DFT results

orthorhombic mercury(II) metavanadate (010) (Pbcn)
functional: DFT (r2SCAN)
specific surface energy: 0.26 J/m²

CF4 (C2/c)
functional: r2SCAN+rVV10
average volume per atom: 11.9 A^3/atom
expt.: volume 13.32 Å³/atom (diffraction)

MgHgSe2 (I-42d)
functional: the study of doping limits (r2SCAN, against HSE06's band edges)
p-type doping limit above the VBM: 0.33 eV
depth of the n-type pinning level below the bottom of the conduction band: -0.31 eV

tetragonal Ti2N2F (I4/mmm)
functional: DFT (r2SCAN)
net magnetic moment μ: 0.00 μB/atom

cubic intermetallic LuIn (Pm-3m)
functional: r2SCAN+rVV10
net magnetic moment μ: 0.00 μB/atom

tetragonal intermetallic Ta2Mo (I4/mmm)
functional: derived from r2SCAN, and from the RPA on the lowest face (on RPBE's orbitals, with r2SCAN's relaxation)
product of shear modulus and interatomic spacing divided by the surface energy in the random phase approximation: 5.0

Bi2(SeO3)2(SeO4) (C2/c)
functional: r2SCAN (on a learned potential's structures, which DFT didn't relax again where its forces were small, with any size correction from that potential's own relaxations)
migration energy E_m of Cu_i along the easiest route: 0.261 eV

In4As3Se (I-42m)
functional: r2SCAN+rVV10
theoretical E_g: 0.00 eV

triclinic Ba18Sr35ZnO54 (barium strontium zinc oxide) (P1)
functional: DFT (r2SCAN)
net magnetic moment μ: 0.00 μB/atom

wurtzite-derived Zn3MoN4
functional: r2SCAN+rVV10
net magnetic moment μ: 0.00 μB/atom

monoclinic Zn16O15Se (Cm)
functional: r2SCAN, harmonic
minimum optical phonon frequency at q = 0 (r2SCAN, imaginary given as negative): 76 cm-1
highest optical phonon frequency at the Gamma point calculated with r2SCAN without LO/TO splitting: 557 cm-1
ω_min at cell-doubling q-points (r2SCAN, negative if imaginary): 56 cm-1
max. imag. phonon freq. (r2SCAN, listed as negative, 0 if none): 0 cm-1
highest frequency in the r²SCAN phonon dispersion: 567 cm-1
r²SCAN mean phonon frequency: 303 cm-1

tetragonal CdNi2O4 (cadmium nickel oxide) (I4_1/amd)
functional: r2SCAN+U+rVV10
G-modulus: 40 GPa
Young's modulus E: 110 GPa

Ag2HgSnTe2S2 (C2)
functional: evGW0
theoretical E_g: 0.55 eV

cubic intermetallic ScZrFe4 (F-43m)
functional: DFT (r2SCAN)
G-modulus: 81 GPa
Young's modulus E: 202 GPa

rhombohedral NaZn4As3 (sodium zinc arsenide) (R-3m), (10-14) face
functional: DFT (r2SCAN)
ionization potential (IP): 4.05 eV

triclinic MoSb3C8N8H20F24 (P1)
functional: r2SCAN+rVV10
enthalpy of formation: -1.29 eV/atom

monoclinic BaPt(PO4)2 (C2/m)
functional: hybrid DFT (HSE06)
theoretical E_g: 3.47 eV

Y4CuTe3 (Cmcm)
functional: DFT (r2SCAN)
net magnetic moment μ: 0.00 μB/atom

tetragonal AgCuCdGeSe4 (I-4)
functional: hybrid DFT (HSE06)
theoretical E_g: 1.03 eV

Ca7Pd8SnTe8O48 (P-1)
functional: r2SCANh
average volume per atom: 12.6 A^3/atom

tetragonal pentaniobium trisilicide (I4/mcm)
functional: DFT (r2SCAN)
calculated density: 7.07 g/cm^3
formation energy with respect to competing phases: -61 meV atom⁻¹
atomisation energy per atom: 6.51 eV/atom
N(E_F): 0.37 per eV per atom
expt.: density 7.2 g/cm³ (β, tetragonal, from X-rays)

monoclinic CaVSiO5 (P2_1/c)
functional: hybrid DFT (HSE06)
theoretical E_g: 2.89 eV

monoclinic Cu2CdSnSeS3 (010) (Cm)
functional: the study of adsorption in HSE06 (starting from r2SCAN+rVV10's structures)
E_ads(H) from HSE06: 0.45 eV

orthorhombic intermetallic U2Tc (Fmmm)
functional: r2SCAN+rVV10
G-modulus: 63 GPa
Young's modulus E: 171 GPa

orthorhombic Ba2CdP2 (barium cadmium phosphide) (Cmc2_1), (130) face
functional: DFT (r2SCAN)
specific surface energy: 0.59 J/m²

monoclinic Ba2Cu2HfS5 (barium copper hafnium sulfide) (C2/m), neutral Hf vacancy (VHf), Hf-rich growth conditions
functional: DFT (r2SCAN)
E_form: 6.07 eV

MgBeTe2 (I-42d), As on Mg's site
functional: the study of a defect in HSE06 (with r2SCAN+rVV10's lattice and size correction)
donor level below the CBM (HSE06): 1.45 eV
HSE06 defect acceptor level above the VBM: 1.68 eV
HSE06 depth of the defect's deepest level from the nearer band edge: 1.39 eV

cubic magnesium oxide (Fm-3m)
functional: DFT (r2SCAN)
calculated density: 3.60 g/cm^3
formation energy with respect to competing phases: -1570 meV atom⁻¹
atomisation energy per atom: 5.25 eV/atom
expt.: density 3.581 g/cm³, cohesive energy 1000 kJ/mol (not a direct heat of vaporisation)

HoAsSe (Pnma)
functional: DFT (r2SCAN)
G-modulus: 55 GPa
Young's modulus E: 135 GPa

monoclinic Ca2Fe7O11 (calcium iron oxide) (C2/m), (11-2) face
functional: r2SCAN+U
CO adsorption energy at a metal or metalloid cation site: -0.53 eV

FeB-type HfB (Pnma), (210) surface
functional: DFT (LDA)
specific surface energy: 2.87 J/m²

tetragonal intermetallic Hf2Ni2Pd (211) (P4/mbm), nonmagnetic calculation
functional: DFT (r2SCAN)
specific surface energy: 2.00 J/m²